crystal; symmetry; case; lab value; theory; remark; result
nickel subselenide; Cmcm; -; Ni3Se2 (R32): volume = 15.21 Å³/atom (diffraction); r2SCAN meta-GGA; -; volume per atom 14 A^3/atom
carbon dioxide; Pbcn; -; -; GW (G0W0 from HSE06); -; calculated band gap E_g 11.0 eV
LiZn₂SbSe₄; I-42m; -; -; SCAN+rVV10; -; calculated lowest direct band-gap energy E_dir 1.429 eV
WMo₂ReS₈; -; two-dimensional crystal, +2% uniaxial strain along a shortest lattice vector; -; DFT-LDA; -; density of states N(E) averaged over approximately E_F ± 0.2 eV 0.337 states/eV per atom
ordered Mg₀.₅Zn₀.₅SnO₂; Pmm2; -; -; r2SCAN+rVV10; doubtful: it includes the strain energy of another functional's geometry; ΔH_f -1.6 eV atom⁻¹
In₆AlP₂Sb₅; R3m; -; -; HSE06 hybrid DFT; doubtful: it includes the strain energy of another functional's geometry; ΔH_f -0.2 eV atom⁻¹
Be₂BO₃H; R-3c; -1.5% biaxial strain in the (0001) plane; -; DFT (PBEsol); -; volume per atom 9 A^3/atom
SrVO₂H; P4/mmm; -; a = 3.933, c = 3.667 Å (powder); HSE06 hybrid DFT; -; "unit-cell parameter a 3.935 Å; lattice constant c 3.666 Å; crystal density 5.018 g/cc; mean distance to the closest neighbouring atom 2.058 Å"
C₆HBr₂N₃O₆; C2; -; -; r2SCAN+D3(BJ); -; ΔH_f -0.1 eV atom⁻¹
AuCu3-type YSn3; Pm-3m; -; -; r2SCAN meta-GGA; -; average Fermi velocity 7.629 10⁵ m/s
ZrPo; P6₃/mmc; +1% uniaxial strain along [1-100]; -; PBEsol+SOC; -; "density of states N(E) averaged over approximately E_F ± 0.2 eV 0.332 states/eV per atom; energy relative to the unstrained structure 0.636 meV atom⁻¹; uniaxial tensile stress (negative in compression) 0.829 GPa"
VRhCoIr; Pmmm; -1.6% biaxial strain in the (001) plane; -; r2SCAN meta-GGA; -; "maximum distance from Co to its first-shell neighbors 2.651 Å; out-of-plane strain ε_⊥ for the (001) orientation 1.323 %"
C2N2O6S2; C2/c; -; -; HSE06+D3(BJ); doubtful; orientationally averaged effective hole mass (harmonic average) 7.537 m_e
TiC; P-6m2; -; -; GW (G0W0 from PBE); doubtful; average Fermi velocity 2.703 10⁵ m/s
C₂F₆Se; P2₁/m; at 3 GPa; -; r2SCAN0; -; calculated lowest direct band-gap energy E_dir 5.401 eV
chromium diarsenide; P-6m2; -; -; r2SCAN meta-GGA; -; "crystal density 6.519 g/cc; mean distance to the closest neighbouring atom 2.400 Å; unit-cell parameter a 3.351 Å; lattice constant c 5.285 Å; mean first-shell distance ⟨R⟩ for the As site 2.400 Å"